Calculated properties

silver antimonate (R$\bar{3}$c); AM05; calculated E$_{gap}$ 0.00 eV [experiment: AgSbO3 (phase not stated): band gap 2.58 eV]
ordered MgSe$_{0.5}$S$_{0.5}$ (P4/mmm); GW (G0W0 from PBE); calculated E$_{gap}$ 3.28 eV
Sn$_{3}$S$_{4}$Se$_{2}$ (P3m1); hybrid DFT (HSE06); calculated E$_{gap}$ 1.49 eV
SnPbCs$_{2}$I$_{6}$ (P4/mmm); revPBE+D3(BJ); calculated E$_{gap}$ 0.61 eV [experiment: CsPb0.5Sn0.5I3 (alloy, Pnma): band gap 1.34 eV (film, optical absorption)]
tetragonal zirconium oxide(100) surface, film thickness 3.6 Å; hybrid DFT (HSE06); calculated E$_{gap}$ 5.14 eV [experiment: bulk ZrO2 (tetragonal, P42/nmc): band gap 5.8 eV]
GaMnNi$_{2}$, film, in (100) orientation,, approximately 8 Å in thickness, {110}-oriented with respect to the parent tetragonal axes; DFT (PBE); calculated E$_{gap}$ 0.00 eV
In2GaAsSb2 (Imm2), (010) surface, 20.2 Å film; rVV10 (remark: doubtful: the gap is so narrow that the bands may be crossed or inverted); calculated E$_{gap}$ 0.03 eV
YPO4, (100) film, about 10 Å thick, with S for the outermost O; PBE0@PBE; calculated E$_{gap}$ 4.80 eV